## monoclinic UZn2P2O10 (C2/m)
DFT (PBEsol) results
ΔHf: -2.32 eV per atom

## triclinic PdO2F2 (P-1), P = 0.5 GPa
r2SCAN+D3(BJ) results
calculated Eg^dir: 1.211 eV

## tetragonal Ti8Co7Ir intermetallic (I4/mmm), P = 12 GPa
hybrid DFT (HSE06) results
total magnetic moment per atom: 0.44 μB per atom

## tetragonal magnesium orthogermanate (Mg2GeO4) (I-42d)
DFT (r2SCAN) results
atomic volume: 12.1 Å^3/atom
experimental value: Mg2GeO4 (Fd-3m): volume = 10.01 Å³/atom (diffraction)

## tetragonal Ba4Mg3Cu intermetallic (P4/mmm)
PET-OMAD-S (machine-learned potential) results
GH: 9.71 GPa
VRH-averaged elastic modulus E: 24.83 GPa
single-crystal elastic constant C11: 26.07 GPa
single-crystal elastic constant C12: 12.43 GPa
single-crystal elastic constant C13: 15.28 GPa
single-crystal elastic constant C33: 32.10 GPa

## hexagonal tungsten diselenide (WSe2) (P-6m2), (0001) plane strained biaxially by -1.5%
TM results
remark: doubtful
hole conductivity effective mass (directional harmonic mean): 0.605 m0
experimental value: WSe2 (1H monolayer, P63/mmc): hole mass = 0.42 m_e (monolayer, doped, scanning SET compressibility)

## CaN6 (Fddd), -1.2% biaxial strain in the (100) plane
LMBJ results
electron band mass: 1.09 m0

## triclinic C10H6F6N2O2 (P-1)
HSE06+D3(BJ) results
remark: doubtful
hole conductivity effective mass (directional harmonic mean): 5.867 m0

## MoH3F3 (R3m), at 4 GPa
G0W0+BSE results
binding energy of the first direct exciton: 2.247 eV
lowest dipole-allowed exciton energy: 3.252 eV
589 nm refractive index with excitonic contributions included: 2.081

## orthorhombic FeCo6Pd intermetallic (Pmm2)
MACE-MPA-0 (machine-learned potential) results
ΔHf: 0.04 eV per atom

## orthorhombic Cs2CdClI3 (Immm)
rSCAN results
atomic volume: 44.1 Å^3/atom

## tetragonal Ba2MnTeO6 (P4/mmm), ordered, space group P4/mmm, 33% unlike pairs
HISS results
density of states within about 0.4 eV of the Fermi energy: 0.082 states/eV per atom
spin polarization around the Fermi energy: 35.12 %
maximum local spin moment: 3.864 Bohr magnetons
experimental value: Ba2MnTeO6 (Fm-3m): ordered moment = 4.34 μB (for Mn, 2.1 K, neutron powder diffraction)

## orthorhombic TaWIrPt5 intermetallic (Amm2), at the lattice parameters of TaWIrCo5
DFT (r2SCAN) results
elastic-constant Debye temperature TD: 452.4 K

## hexagonal Hf2AlO (hafnium aluminum oxide) (P63/mmc)
hybrid DFT (HSE06) results
remark: without LO-TO splitting
highest-frequency Γ mode without LO–TO splitting: 461 cm^-1

## monoclinic Sn6SSeTe4 (Cm)
DFT (r2SCAN) results
ΔHf: -0.30 eV per atom

## AsO2 (C2/c)
M06-HF results
calculated Eg^dir: 10.22 eV